Computed values

Formula & Space group & Case & Functional & Remark & Result & observed \\
\hline
hexagonal Pb$_{2}$Zr$_{3}$HfAs$_{2}$ & P$\bar{6}$m2 & - & r²SCAN+rVV10+SOC & - & density of states within about 0.4 eV of the Fermi level 0.660 states/eV per atom & - \\
hexagonal CuCaPH & P6$_{3}$mc & - & MS0 & - & volume 16 Å³ per atom & - \\
CoRu2Au & P4/mmm & - & PET-OMat-S (machine-learned potential) & - & energy of formation 0.3 eV per atom & - \\
tetragonal carbon disulfide (CS$_{2}$) & P4$_{2}$/mnm & under 6 GPa & r²SCAN+D3(BJ) & without LO-TO splitting & top optical phonon 1550 cm⁻¹ & CS2 (Cmce) at ambient pressure: highest zone-centre phonon = 1530 cm⁻¹ (ATR infrared) \\
monoclinic C$_{12}$H$_{12}$S$_{4}$ & P2$_{1}$/c & under 6 GPa & rVV10 & doubtful: the cell isn't fully relaxed & theoretical smallest direct gap 0.860 eV & - \\
hexagonal plutonium monoantimonide (PuSb) & P6$_{3}$/mmc & - & PBEsol+SOC & - & net moment 2.4 μB per atom & PuSb (Fm-3m): saturation moment per atom = 0.34 μB (single crystal, 5 K, SQUID magnetization) \\
tetragonal Mg$_{6}$PdCa & P4/mmm & - & PET-OMAD-S (machine-learned potential) & - & lowest optical phonon at the zone centre (negative if imaginary) 52.43 cm⁻¹ & - \\
monoclinic CdGePAs & Pc & - & r²SCAN & - & hole mass (harmonic mean over directions) 0.119 m_e; energy relative to the Cc order 1.559 meV/atom & - \\
hexagonal Mn$_{2}$NiCo & P$\bar{6}$m2 & - & HSE06 & - & elastic constant C11 466.6 GPa; elastic constant C12 244.3 GPa; elastic constant C13 165.1 GPa; elastic constant C33 515.6 GPa; Poisson's ratio (Hill average) 0.316; longitudinal speed of sound in a polycrystal 6.920 km/s & - \\
monoclinic PdTa$_{2}$S$_{6}$ & C2/m & +0.75% (001) biaxial strain & rVV10 & - & density of states within about 0.2 eV of the Fermi level 0.115 states/eV per atom; energy relative to the unstrained cell 0.760 meV/atom; mean in-plane stress, positive in tension 0.851 GPa & - \\
Hf2Fe2Ir2InGa & P-4m2 & - & PBEsol & - & energy of formation -0.5 eV per atom & - \\
Cu3PSe4 & Pmn21 & +1% uniaxial strain along [100] & PBEsol & - & volume 20 Å³ per atom & unstrained Cu3PSe4 (Pmn21): volume = 20.45 Å³/atom (diffraction) \\
Pd3InSn2 & P-6m2 & - & r²SCAN & - & volume 21 Å³ per atom & - \\
half-Heusler CuMgSb & - & -1.5% (001) biaxial strain & PBEsol+D3(BJ) & - & volume 18 Å³ per atom & unstrained CuMgSb (F-43m): volume = 19.55 Å³/atom (diffraction) \\
monoclinic SnBePAs & Cc & - & HSE06 & - & lowest optical phonon at the zone centre (negative if imaginary) 94.08 cm⁻¹ & - \\
C10H8N6 & P21/c & +1.12% shear strain between [100] and [010] & HSE06+D3 & - & theoretical smallest direct gap 4.313 eV; energy relative to the unstrained cell 0.024 meV/atom; shear stress 0.069 GPa & - \\